At the SevenNet-l3i5 (machine-learned potential) level, a neutral vacant fluorine site (VF) in Hg$_2$Zn$_2$OF$_6$ (Fd-3m, #227) (44-site supercell, all Δμ = 0 relative to the elemental phases) shows a ΔE$_f$ of 3.03 eV.
At the r2SCAN meta-GGA level, VPd$_3$ (Pm-3m, #221) shows an atomic volume of 14.6 Å³/atom. Experiment gives VPd3 (I4/mmm) a volume of 14.34 Å³/atom (diffraction).
According to HISS, the (101) surface of powellite (CaMoO$_4$) (film 4.7 angstroms in thickness) has a computed min. direct gap of 6.880 eV. In experiments on bulk CaMoO4 (tetragonal scheelite, I41/a), the band gap is 4.5 eV (single crystal, optical absorption).
According to HSE06 hybrid DFT, the (010) surface of BaPdCl4 (Pbcn) (18.6 Å film) has a valence band maximum below the vacuum level of 6.93 eV.
According to PET-OMat-S (machine-learned potential), the (010) surface of Ni5Si (Cmmm) (20.4 Å film) has a γ$_{surf}$ of 2.37 J m-2.
According to HSE06 hybrid DFT, an In$_2$Ga$_3$N$_3$As$_2$(010) slab (Cm, #8) (film 5.4 angstroms in thickness) has a computed min. direct gap of 1.487 eV.
At the GGA-PBEsol level, a Ta$_3$W$_2$Mo$_2$(010) slab (P-1, #2) (film 11.9 angstroms in thickness) shows a γ$_{surf}$ of 3.44 J m-2.
According to r2SCAN meta-GGA, an aluminum-for-platinum substitution (AlPt) in BaPtZnIn (R3m, #160) (sublattice concentration 1/8) has an a-axis lattice constant of 4.518 Å, a unit cell dimension c of 18.21 Å, a mean dopant-site bond length (CN = 6) of 2.768 Å and a relative change in mean atomic volume of 0.782 %.
At the HSE06 hybrid DFT level, TlInBr3 (R3) shows a computed widest DOS gap near the Fermi level E$_F$ of 2.005 eV and a computed ε(lowest unoccupied) − ε(highest occupied) of 2.005 eV.
At the HSE06 hybrid DFT level, an antimony-for-tin substitution (SbSn) in K$_2$TaSnO$_6$ (Fm-3m, #225) (sublattice concentration 1/4) shows a N(E) within ~0.4 eV of E$_F$ of 0.352 states/eV per atom.
At the r2SCAN meta-GGA level, a Rh$_5$Pt$_2$(100) slab (I4/mmm, #139) (film 6.7 angstroms in thickness) shows a N(E) within ~0.2 eV of E$_F$ of 1.678 states/eV per atom.
At the HSE06 hybrid DFT level, a neutral vacant tin site (VSn) (9-fold site) in Pd$_2$Sn (P-62m, #189) (27-atom simulation cell, Sn-rich chemical potentials) (remark: doubtful: it includes the strain energy of another functional's geometry) shows a ΔE$_f$ of 3.05 eV.
At the GGA-PBEsol level, thiospinel NiRh$_2$S$_4$ shows a reflectance at 589 nm of 48.15 %, a n at 589 nm of 3.913, an extinction coefficient at 589 nm of 2.459, a n at 193 nm of 1.821 and an extinction coefficient at 193 nm of 1.798.
At the DD-RSH-CAM level, Zr$_2$TiGeO$_8$ (C2/m, #12) shows a computed widest DOS gap near the Fermi level E$_F$ of 4.313 eV and a computed ε(lowest unoccupied) − ε(highest occupied) of 4.313 eV.
According to r2SCAN meta-GGA, a neutral vacant phosphorus site (VP) (site 2 of 4) in In$_2$Al$_5$P$_4$Sb$_3$ (Cm, #8) (70-site supercell, all Δμ = 0 relative to the elemental phases) has a ΔE$_f$ of 3.79 eV.
At the r2SCAN meta-GGA level, a neutral vacant ruthenium site (VRu) in Y$_5$RuIn$_4$ (P4/mmm, #123) (40-site supercell, all Δμ = 0 relative to the elemental phases) shows a ΔE$_f$ of 1.14 eV.